{"formula": "In2NCl", "sg": "P3m1, trigonal", "xc": "DFT (LDA)", "remark": "doubtful: it includes the strain energy of another functional's geometry", "E_f [eV/atom]": -0.31}
{"formula": "zinc-blende Si0.5Sn0.5", "xc": "optB88-vdW", "remark": "without LO-TO splitting", "highest-frequency Γ mode without LO–TO splitting [1/cm]": 334}
{"formula": "Sr2HfZrO6", "sg": "P4/mcc", "xc": "MACE-MPA-0 (machine-learned potential)", "average volume per atom [Å^3/atom]": 14.2}
{"formula": "V2O5", "sg": "I4/mmm, tetragonal", "case": "in the unit cell of Ta2O5", "xc": "DFT-PBEsol", "⟨d_NN⟩ [Å]": 1.900, "average V-site bond length (5 nearest neighbors) [Å]": 1.910}
{"formula": "ordered InSe0.5S0.5", "sg": "Pmn21, orthorhombic", "case": "biaxially strained by +1.6% in the (001) plane", "xc": "GW (G₀W₀@PBE)", "theoretical E_gap [eV]": 2.11}
{"formula": "CdCrSeTe", "sg": "R3m, rhombohedral", "xc": "PET-OMat-S (machine-learned potential)", "Voigt–Reuss–Hill shear modulus [GPa]": 8.89, "Young's modulus (Voigt–Reuss–Hill average) [GPa]": 24.87, "elastic constant C11 [GPa]": 59.83, "elastic constant C12 [GPa]": 36.97, "elastic constant C13 [GPa]": 30.24, "elastic constant C33 [GPa]": 53.10}
{"formula": "Ir2Si", "sg": "P63/mmc, hexagonal", "xc": "WC", "electronic DOS in a window of about ±0.2 eV centered on the Fermi energy [states/eV per atom]": 0.488}
{"formula": "CaMgZnN2", "sg": "P2/c, monoclinic", "xc": "DFT-PBE", "harmonic average of the effective mass of holes over crystal directions [m₀]": 0.410, "Voigt–Reuss–Hill shear modulus [GPa]": 74.55, "Young's modulus (Voigt–Reuss–Hill average) [GPa]": 182.1, "Poisson's ratio from the Hill-averaged bulk and shear moduli": 0.221, "longitudinal wave velocity of the polycrystalline aggregate [km/s]": 7.194}
{"formula": "MgSnO2", "sg": "P4mm, tetragonal", "xc": "PBE+D3(BJ)", "E_f [eV/atom]": -1.81}
{"formula": "NiO2", "case": "two-dimensional structure, +3% in-plane biaxial strain", "xc": "WC", "remark": "without LO-TO splitting", "highest-frequency Γ mode without LO–TO splitting [1/cm]": 624}
{"formula": "MgAl", "sg": "R-3m, rhombohedral", "case": "uniaxially strained by +1% along [1-100]", "xc": "PBE+D3(BJ)", "theoretical E_gap [eV]": 0.00, "observed": "unstrained MgAl (phase not stated): band gap 0 eV (metallic, no gap)"}
{"formula": "HfSiO4", "sg": "C2/m, monoclinic", "xc": "PET-OMat-S (machine-learned potential)", "average volume per atom [Å^3/atom]": 11.4, "observed": "HfSiO4 (I41/amd): volume 10.73 Å³/atom (diffraction)"}
{"formula": "CdZn2PAs", "sg": "P4mm", "xc": "PET-OMat-S (machine-learned potential)", "E_f [eV/atom]": -0.01}
{"formula": "Zn3Al2Ge3N8", "sg": "Pm, monoclinic", "case": "-2.4% axial strain along [100] at fixed cross-section", "xc": "DFT-PBEsol", "⟨d_NN⟩ [Å]": 1.843, "shortest Ge nearest-neighbour distance [Å]": 1.757, "first-shell Ge bond distance (max.) [Å]": 1.960}
{"formula": "ordered Cd0.5Zn0.5Te", "sg": "I-42d, tetragonal", "xc": "DFT-r2SCAN", "ΔE relative to P-4m2 [meV per atom]": -9.16}
{"formula": "rock-salt RbCl", "sg": "Fm-3m", "xc": "r²SCAN+D3(BJ)", "Poisson's ratio from the Hill-averaged bulk and shear moduli": 0.296, "longitudinal wave velocity of the polycrystalline aggregate [km/s]": 3.250, "S-wave velocity of the polycrystalline material [km/s]": 1.750, "Debye temperature (elastic) [K]": 177.6, "observed": "Poisson's ratio 0.299 (rock salt, 298 K, Hill average from single-crystal stiffnesses, ultrasonic pulse), longitudinal speed of sound 3.077 km/s (isotropic speed), transverse speed of sound 1.653 km/s (rock salt, 300 K, Hill average of single-crystal elastic constants, ultrasonic pulse), Debye temperature 165 K (calorimetric, limit T to 0 K)"}
{"formula": "ordered W0.75Mo0.25SSe", "sg": "Pm, monoclinic", "xc": "GFN1-xTB (tight binding)", "m_e* [m₀]": 0.89}
{"formula": "HfTa3C4", "sg": "Pmmm, orthorhombic", "xc": "PET-OMat-S (machine-learned potential)", "bulk modulus B_0 [GPa]": 291}
{"formula": "GaB2Sb2P", "sg": "Amm2, orthorhombic", "xc": "r²SCAN+rVV10", "remark": "doubtful: a label or description may not fit the structure that was computed", "d_avg (Sb site to first-shell neighbours) [Å]": 2.137}
{"formula": "MgSnN2", "sg": "P3m1, trigonal", "xc": "DFT (LDA)", "remark": "doubtful", "elastic constant C44 [GPa]": 47.70, "Poisson's ratio from the Hill-averaged bulk and shear moduli": 0.302, "longitudinal wave velocity of the polycrystalline aggregate [km/s]": 6.208, "S-wave velocity of the polycrystalline material [km/s]": 3.304, "Debye temperature (elastic) [K]": 455.8}
{"formula": "Zr3TaTe8", "sg": "P2/m, monoclinic", "xc": "r²SCAN+D3(BJ)", "remark": "doubtful: the average over energy may be far from the value at the Fermi level itself, and can even change the other way", "electronic DOS in a window of about ±0.4 eV centered on the Fermi energy [states/eV per atom]": 0.386}
{"formula": "Rb2PdCl4", "sg": "P4/mmm", "xc": "DFT-PBE", "average volume per atom [Å^3/atom]": 34.1}
{"formula": "Ge2SiN4", "sg": "Pm", "xc": "PET-OMAD-S (machine-learned potential)", "average volume per atom [Å^3/atom]": 11.7}
{"formula": "InGaScAlSe6", "sg": "R3", "xc": "SevenNet-0 (machine-learned potential)", "Voigt–Reuss–Hill shear modulus [GPa]": 15.28, "Young's modulus (Voigt–Reuss–Hill average) [GPa]": 42.23, "elastic constant C11 [GPa]": 90.08, "elastic constant C12 [GPa]": 60.66, "elastic constant C13 [GPa]": 40.79, "elastic constant C33 [GPa]": 78.55}